DFT results

Compound & Space group & Case & Method & Remark & Result & expt. \\
\hline
VSe$_{2}$ & - & 2D sheet & DFT-PBE & - & heat of formation -0.70 eV per atom & - \\
ordered Mg$_{0.75}$Zn$_{0.25}$O & Cmmm & ε = -2.4% along [010], all other strain components zero & WC & doubtful & directional harmonic mean hole mass ⟨1/m$_{h}$*⟩⁻¹ 1.323 m_e & - \\
ThC$_{12}$ & Fm$\bar{3}$m & - & DFT-r2SCAN & - & heat of formation 1.90 eV per atom & - \\
Sn$_{2}$GeC & P$\bar{4}$m2 & under biaxial strain of +2% in the (001) plane & DFT-PBEsol & doubtful & density of states N(E) averaged over approximately E$_{F}$ ± 0.2 eV 0.140 states/eV per atom & - \\
ordered Sc$_{0.5}$In$_{0.5}$N & P4/mmm & - & DFT-r2SCAN & doubtful & directional harmonic mean hole mass ⟨1/m$_{h}$*⟩⁻¹ 0.530 m_e & - \\
Ge1 Mg1 O6 Ti2 & R3 & (11$\bar{2}$0)-plane biaxial strain: +3%, cell clamped out of plane & DFT-PBEsol & - & directional harmonic mean hole mass ⟨1/m$_{h}$*⟩⁻¹ 4.667 m_e; energy relative to the unstrained structure 16.43 meV atom⁻¹; average in-plane normal stress (+ tensile, − compressive) 7.655 GPa & - \\
Na$_{5}$VO$_{5}$ & C2/c & - & DFT-r2SCAN & - & net magnetization 0.00 μB per atom & - \\
ordered Zr$_{0.5}$Ti$_{0.5}$O$_{2}$ & Cmmm & under +3% shear between [100] and [010] & r2SCAN+rVV10 & - & theoretical band gap E$_{g}$ 2.50 eV & unstrained Zr0.5Ti0.5O2 (alloy, Pbcn): band gap = 3.65 eV (diffuse reflectance at room temperature) \\
ordered In$_{0.25}$Al$_{0.75}$Sb & Pmm2 & - & DFT-PBEsol & - & volume per atom 28.8 Å3/atom & - \\
Zr$_{2}$V$_{2}$WRe & C2/m & - & DFT-PBEsol & - & volume per atom 16.8 Å3/atom & - \\
MgZn2Te3 & P63mc & - & DFT-PBEsol & - & wavenumber of the lowest-lying optical phonon at the Brillouin zone centre (negative if imaginary) 19.65 1/cm & - \\
Sr$_{2}$Hg$_{4}$CdIn & R$\bar{3}$m & - & PET-MAD-S 1.6 (machine-learned potential) & without LO-TO splitting & highest phonon wavenumber at q = 0 (without LO–TO splitting) 125 1/cm & - \\